Simulation summary

monoclinic Y₄SiTeSe₂ (P2/m) by HSE06 → calculated band gap E_g 0.00 eV
BiTiSe2 (P2/c) by r2SCAN → 4p-projected electron count per Se site in the occupied bands 4.6, centroid of the occupied Se 4p PDOS (E_F = 0) -3.69 eV
monoclinic Ti₂VC₂ (C2/m) by r2SCAN → EFG tensor eigenvalue V_zz for V -9.50 ×10²¹ V/m², electric field gradient asymmetry η at the vanadium nucleus 0.80, magnitude of e²qQ/h at the V site 11.9 MHz, highest nuclear quadrupole resonance frequency of vanadium 2.38 MHz
CrAu6In (P4/mmm) by r2SCAN → total magnetic moment per atom 0.00 Bohr magnetons per atom
mullite-type GdMn₂O₅ by r2SCAN+U → hole effective mass along [100] 4.2 m_e, m_h* along c 4.5 m_e
trigonal Ba₃BiTe₂O₉ (P3̄m1) by r2SCAN → Bader partial charge averaged over Ba sites 1.62 e, Bader partial charge averaged over Bi sites 1.94 e, Bader partial charge averaged over Te sites 2.53 e, Bader partial charge averaged over O sites -1.32 e
CuCrP2S6 (P21/c) by r2SCAN+rVV10 → total magnetic moment per atom 0.00 Bohr magnetons per atom
tetragonal HfTiMoRh (P4mm) by r2SCAN → lightness in the CIE L*a*b* color space 80, CIELAB a* (+ red, − green) 0.00, CIELAB b* 4, colour coordinate C* (CIELAB) 4
cubic HfTiMnCo (F4̄3m) by r2SCAN → logarithmic derivative of the magnetic moment with respect to volume 3.28, K 169 GPa
orthorhombic Sr₂Au₃In₂ (Cmcm) by r2SCAN → 5d-projected electron count per Au site in the occupied bands 9.7, centroid of the occupied Au 5d PDOS (E_F = 0) -4.78 eV, 5s-projected electron count per In site in the occupied bands 1.4, centroid of the occupied In 5s PDOS (E_F = 0) -5.55 eV, 5p-projected electron count per In site in the occupied bands 2.5, centroid of the occupied In 5p PDOS (E_F = 0) -2.92 eV
KBeTiS3 (Cmcm) by r2SCAN → ΔH_f -1.46 eV atom⁻¹
rhombohedral K₂NaVI₆ (R3̄) by r2SCAN+U+rVV10 → effective mass of holes in the a–b plane 2.8 m_e, m_h* along c 0.53 m_e
PrBi2O4Cl (P4/mmm) by r2SCAN → 5d-projected electron count per Pr site in the occupied bands 1.1, centre of gravity of the occupied Pr 5d states with respect to the top of the valence band -2.56 eV, 6s-projected electron count per Bi site in the occupied bands 1.7, centre of gravity of the occupied Bi 6s states with respect to the top of the valence band -8.16 eV, 6p-projected electron count per Bi site in the occupied bands 1.4, centre of gravity of the occupied Bi 6p states with respect to the top of the valence band -3.16 eV
hexagonal Y₃IrGa₅ (P6̄2m) by r2SCAN → 450 nm reflectance 52 %, 550 nm reflectance 53 %, 633 nm reflectance 49 %, 650 nm reflectance 48 %
hexagonal Ba₅Rh₃ (P6₃/mcm) by r2SCAN → Bader partial charge averaged over Ba sites 0.98 e, Bader partial charge averaged over Rh sites -1.63 e
orthorhombic RuRh₆Pt₅ (Immm) by r2SCAN → density of states at the Fermi level with spin-orbit coupling 1.32 per eV per atom, E_coh with spin-orbit coupling 5.31 eV atom⁻¹
rhombohedral Rb₄MnBr₆ (R3̄c) by r2SCAN+U+rVV10 → energy offset ΔE to the next same-spin valence band 0.00 eV
YBi2TaO8 (Cmmm) by HSE06 → calculated band gap including spin-orbit coupling 0.00 eV
tetragonal Cs₂TlCd₂F₇ (I4/mmm) by r2SCAN → mean Cs Bader volume 34.6 Å3, mean Tl Bader volume 28.5 Å3, mean Cd Bader volume 13.6 Å3, mean F Bader volume 15.2 Å3
hexagonal ZnMoN₂ (P6₃mc) by HSE06 → calculated min. direct gap 2.05 eV, calculated band gap including spin-orbit coupling 0.54 eV
rhombohedral BiNiO₃ (R3) by HSE06 → calculated band gap E_g 1.62 eV; vs experiment: BiNiO3 (triclinic distorted perovskite, P-1): band gap = 1.1 eV (powder, soft X-ray emission and absorption)
tetragonal U₃Fe₂C₅ (I4/mmm) by r2SCAN → N(E_F) 0.90 per eV per atom
monoclinic BaAg₂SiSe₃S (Cm) by r2SCAN+SOC → magnitude of the valence-band spin splitting 0.00 meV, coefficient α of the SOC-induced valence-band spin splitting 0.10 eV Å, spin-orbit-induced spin splitting in the conduction band 0.00 meV, spin-splitting strength α in the conduction band 0.05 eV Å
triclinic K₄CuP₂S₈ (P1̄) by r2SCAN+rVV10 → shortest P–S distance 2.02 angstrom, shortest Cu–S distance 2.31 angstrom, shortest K–S distance 3.08 angstrom